Benchmark for UN2 (Fm-3m)

Density. Calculations give 12.12 g/cm³ with r²SCAN, 12.02 g/cm³ with PBE, 12.46 g/cm³ with HSE06 and 12.2 g/cm³ with r2SCAN+rVV10. Experiment gives 11.73 g/cm³ (cubic, theoretical (full) density) and 11.799 g/cm³ (X-ray density).

Lattice constant a. Calculations give 5.225 Å with PBEsol, 5.215 Å with HSE06 and 5.264 Å with r²SCAN. Measurements give 5.31 Å (CaF2 type, X-ray diffraction), 5.32 Å (cF12) and 5.299 Å (diffraction).

Volume. Calculations give 12.25 Å³/atom with PBE, 11.82 Å³/atom with HSE06, 12.07 Å³/atom with r2SCAN+rVV10, 12.15 Å³/atom with r²SCAN, 12.21 Å³/atom with PET-OMat-S (machine-learned potential), 11.65 Å³/atom with LDA+SOC, 11.89 Å³/atom with PBEsol and 12.01 Å³/atom with TM. In the lab it is 12.48 Å³/atom (diffraction) and 12.40 Å³/atom (diffraction).